Simulation summary

Within DFT-r2SCAN, La2Co2Al (C2/c) is found to have a shear modulus μ of 18.4 GPa, a Young's modulus E of 50.0 GPa, a Poisson ratio of 0.36, a D_calc of 6.73 g/cm³, a hydrostatic bulk modulus of 58.8 GPa and an A_U of 0.65.
Within r2SCAN+rVV10, La3SbSe2 (Immm) is found to have a shear modulus μ of 36.2 GPa, a Young's modulus E of 92.2 GPa, a Poisson ratio of 0.27, a D_calc of 6.35 g/cm³, a hydrostatic bulk modulus of 68.0 GPa and an A_U of 2.2.
Within r2SCAN+rVV10, Ca2Sn2Bi (P4/mbm) is found to have a shear modulus μ of 16.8 GPa, a Young's modulus E of 44.9 GPa, a Poisson ratio of 0.33, a D_calc of 5.86 g/cm³, a hydrostatic bulk modulus of 44.9 GPa and an A_U of 3.4.
Within r2SCAN+rVV10, CuMnIn2Se4 (I-42m) is found to have a shear modulus μ of 7.9 GPa, a Young's modulus E of 22.4 GPa, a Poisson ratio of 0.42, a D_calc of 5.27 g/cm³, a hydrostatic bulk modulus of 48.4 GPa and an A_U of 0.88.
Y4PSe2S (P2/m) was studied in DFT-r2SCAN, where its shear modulus μ equals 53.4 GPa, its Young's modulus E equals 133 GPa, its Poisson ratio equals 0.24, its D_calc equals 5.20 g/cm³, its hydrostatic bulk modulus equals 86.1 GPa and its A_U equals 0.95.
Within DFT-r2SCAN, LaPt3Si (I4mm) is found to have a shear modulus μ of 56.8 GPa, a Young's modulus E of 153 GPa, a Poisson ratio of 0.34, a D_calc of 13.4 g/cm³, a hydrostatic bulk modulus of 162 GPa and an A_U of 0.05.
Within DFT-r2SCAN, Sc3AsTe (P21/m) is found to have a shear modulus μ of 41.5 GPa, a Young's modulus E of 105 GPa, a Poisson ratio of 0.27, a D_calc of 4.93 g/cm³, a hydrostatic bulk modulus of 74.3 GPa and an A_U of 0.31.
chalcopyrite ZGP was studied in DFT-r2SCAN, where its shear modulus μ equals 55.4 GPa, its Young's modulus E equals 136 GPa, its Poisson ratio equals 0.23, its D_calc equals 4.17 g/cm³, its hydrostatic bulk modulus equals 84.4 GPa and its A_U equals 0.47. Experimentally, ZnGeP2 (I-42d) has a density of 4.12 g/cm³ (single crystal) and a bulk modulus of 79 GPa (energy-dispersive x-ray diffraction in a diamond anvil cell).
Within DFT-r2SCAN, Ca2Pt3Zn4In (P-4m2) is found to have a shear modulus μ of 25.7 GPa, a Young's modulus E of 70.6 GPa, a Poisson ratio of 0.37, a D_calc of 9.05 g/cm³, a hydrostatic bulk modulus of 92.7 GPa and an A_U of 0.40.
DyCuW2O8 (P-1) was studied in DFT-r2SCAN, where its shear modulus μ equals 50.4 GPa, its Young's modulus E equals 129 GPa, its Poisson ratio equals 0.28, its D_calc equals 7.78 g/cm³, its hydrostatic bulk modulus equals 86.7 GPa and its A_U equals 1.4.
CsRbCdPb (P21/m) was studied in DFT-r2SCAN, where its shear modulus μ equals 5.6 GPa, its Young's modulus E equals 14.4 GPa, its Poisson ratio equals 0.30, its D_calc equals 4.91 g/cm³, its hydrostatic bulk modulus equals 11.7 GPa and its A_U equals 1.8.
Within DFT-r2SCAN, Sc2Hf2Rh3 (R-3m) is found to have a shear modulus μ of 58.2 GPa, a Young's modulus E of 152 GPa, a Poisson ratio of 0.31, a D_calc of 9.46 g/cm³, a hydrostatic bulk modulus of 131 GPa and an A_U of 0.85.
LiHgPaCl6 (P-31c) was studied in r2SCAN+rVV10, where its shear modulus μ equals 3.6 GPa, its Young's modulus E equals 9.3 GPa, its Poisson ratio equals 0.29, its D_calc equals 3.56 g/cm³, its hydrostatic bulk modulus equals 6.1 GPa and its A_U equals 2.3.
Mg8Pt (I4/mmm) was studied in DFT-r2SCAN, where its shear modulus μ equals 22.1 GPa, its Young's modulus E equals 57.8 GPa, its Poisson ratio equals 0.31, its D_calc equals 3.55 g/cm³, its hydrostatic bulk modulus equals 49.6 GPa and its A_U equals 12.
Within r2SCAN+rVV10, magnesium thiochromite (MgCr2S4) (P-3m1) is found to have a shear modulus μ of 36.8 GPa, a Young's modulus E of 90.0 GPa, a Poisson ratio of 0.22, a D_calc of 3.49 g/cm³, a hydrostatic bulk modulus of 47.3 GPa and an A_U of 1.6.
ZrTaS4 (P2/m) was studied in r2SCAN+rVV10, where its shear modulus μ equals 30.9 GPa, its Young's modulus E equals 75.0 GPa, its Poisson ratio equals 0.21, its D_calc equals 5.29 g/cm³, its hydrostatic bulk modulus equals 34.1 GPa and its A_U equals 4.5.
Within DFT-r2SCAN, V5Se2S6 (C2/m) is found to have a shear modulus μ of 48.3 GPa, a Young's modulus E of 118 GPa, a Poisson ratio of 0.22, a D_calc of 4.23 g/cm³, a hydrostatic bulk modulus of 69.3 GPa and an A_U of 0.31.
Within r2SCAN+rVV10, Ba2SrSb2 (P-3m1) is found to have a shear modulus μ of 12.6 GPa, a Young's modulus E of 33.1 GPa, a Poisson ratio of 0.31, a D_calc of 4.76 g/cm³, a hydrostatic bulk modulus of 29.5 GPa and an A_U of 1.0.
Sc4Ni2IrZn (R-3m) was studied in DFT-r2SCAN, where its shear modulus μ equals 52.3 GPa, its Young's modulus E equals 136 GPa, its Poisson ratio equals 0.31, its D_calc equals 6.94 g/cm³, its hydrostatic bulk modulus equals 117 GPa and its A_U equals 0.02.
Within DFT-r2SCAN, TiV3Al2C2 (P3m1) is found to have a shear modulus μ of 136 GPa, a Young's modulus E of 325 GPa, a Poisson ratio of 0.19, a D_calc of 4.71 g/cm³, a hydrostatic bulk modulus of 175 GPa and an A_U of 0.04.
TaCoB3 (Cmcm) was studied in DFT-r2SCAN, where its shear modulus μ equals 214 GPa, its Young's modulus E equals 523 GPa, its Poisson ratio equals 0.22, its D_calc equals 10.5 g/cm³, its hydrostatic bulk modulus equals 313 GPa and its A_U equals 0.06.
Within DFT-r2SCAN, Mn5Ir (Amm2) is found to have a shear modulus μ of 53.8 GPa, a Young's modulus E of 139 GPa, a Poisson ratio of 0.29, a D_calc of 9.10 g/cm³, a hydrostatic bulk modulus of 111 GPa and an A_U of 0.88.
Within DFT-r2SCAN, MnTiS3 (R-3) is found to have a shear modulus μ of 40.3 GPa, a Young's modulus E of 103 GPa, a Poisson ratio of 0.28, a D_calc of 3.57 g/cm³, a hydrostatic bulk modulus of 78.6 GPa and an A_U of 0.06.
Within DFT-r2SCAN, ordered Sr0.5Ca0.5PtSn2 (Amm2) is found to have a shear modulus μ of 27.2 GPa, a Young's modulus E of 71.6 GPa, a Poisson ratio of 0.32, a D_calc of 8.54 g/cm³, a hydrostatic bulk modulus of 61.4 GPa and an A_U of 1.3.
Within r2SCAN+rVV10, TaTe2 (C2/m) is found to have a shear modulus μ of 19.5 GPa, a Young's modulus E of 49.4 GPa, a Poisson ratio of 0.26, a D_calc of 8.76 g/cm³, a hydrostatic bulk modulus of 29.0 GPa and an A_U of 6.9. In the lab, TaTe2 (monoclinic, C2/m) shows a density of 9.4 g/cm³ (298 K).
Ti3Co2Sn3 (P-62m) was studied in DFT-r2SCAN, where its shear modulus μ equals 67.3 GPa, its Young's modulus E equals 170 GPa, its Poisson ratio equals 0.26, its D_calc equals 7.57 g/cm³, its hydrostatic bulk modulus equals 118 GPa and its A_U equals 0.11.
CoNiCu2 (R3m) was studied in DFT-r2SCAN, where its shear modulus μ equals 74.1 GPa, its Young's modulus E equals 196 GPa, its Poisson ratio equals 0.32, its D_calc equals 9.18 g/cm³, its hydrostatic bulk modulus equals 187 GPa and its A_U equals 1.9.
Within DFT-r2SCAN, BaIn2Si3O10 (P21/m) is found to have a shear modulus μ of 53.4 GPa, a Young's modulus E of 140 GPa, a Poisson ratio of 0.31, a D_calc of 4.97 g/cm³, a hydrostatic bulk modulus of 119 GPa and an A_U of 0.48.
ordered TiFeNiGa0.5Al0.5 (P-4m2) was studied in DFT-r2SCAN, where its shear modulus μ equals 93.2 GPa, its Young's modulus E equals 236 GPa, its Poisson ratio equals 0.26, its D_calc equals 7.00 g/cm³, its hydrostatic bulk modulus equals 166 GPa and its A_U equals 0.38.
Within r2SCAN+rVV10, Sc2Se3 (P21/m) is found to have a shear modulus μ of 27.9 GPa, a Young's modulus E of 70.1 GPa, a Poisson ratio of 0.26, a D_calc of 4.47 g/cm³, a hydrostatic bulk modulus of 47.0 GPa and an A_U of 0.57. Experimentally, Sc2Se3 (Sc2S3 type, orthorhombic, Fddd) has a density of 4.55 g/cm³ (298 K).
Within DFT-r2SCAN, Bi2B8O15 (P-1) is found to have a shear modulus μ of 22.8 GPa, a Young's modulus E of 55.0 GPa, a Poisson ratio of 0.20, a D_calc of 4.11 g/cm³, a hydrostatic bulk modulus of 16.0 GPa and an A_U of 14.
Sc3Ni2Cu3 (P-62m) was studied in DFT-r2SCAN, where its shear modulus μ equals 32.7 GPa, its Young's modulus E equals 89.0 GPa, its Poisson ratio equals 0.36, its D_calc equals 5.94 g/cm³, its hydrostatic bulk modulus equals 107 GPa and its A_U equals 0.99.